First-principles data

compound  space group  case  functional  theoretical bandgap [eV]  experiment
ilmenite-type CaPbO3  R-3  -  r2SCAN  1.98  -
Al₈As₃N₅  I4̄m2  -  r2SCAN  0.00  -
Au₂InMg₃  P4/mmm  -  SG4  0.00  -
Al₂CuSc₃  P4/mmm  -  HSE06  0.00  -
AsBa  C2/m  -  LDA  0.00  -
AlAs₃Ga₄N₂  R3m  on the lattice of Ga4AlN2P3  r2SCAN  0.00  -
InGaTe2  I4/mcm  -1.5% uniaxial strain along [100]  r2SCAN  0.00  -
C₃Si₂Ti  I4̄m2  +1.5% uniaxial strain along [001], other dimensions held  HSE06  1.65  -
HfS₄Sn  P3̄m1  1 + 1 superlattice  LDA (VWN)  0.88  -
C₂HgN₂S₂  C2/m  -  rVV10  1.97  -
ordered Ga₀.₅Al₀.₅As₀.₇₅Sb₀.₂₅  Cmm2  -  r²SCANh  1.26  -
Cu₂PtZr  P4/mmm  -  OFR2  0.00  -
ordered SrBr₀.₇₅Cl₁.₂₅  Pm  +1.8% shear strain between [100] and [010]  PBEsol  4.90  -
CdLaMg₂P₃  P6₃/mmc  on the lattice of Mg2LaZnP3  HSE06  0.52  -
PtN2  Pa-3  -  HSE06  2.42  -
delafossite CuGaO2  R-3m  +1% biaxial strain in the (10-10) plane  r²SCAN50  5.72  unstrained CuGaO2 (R-3m): band gap 2.55 eV (powder, optical absorption)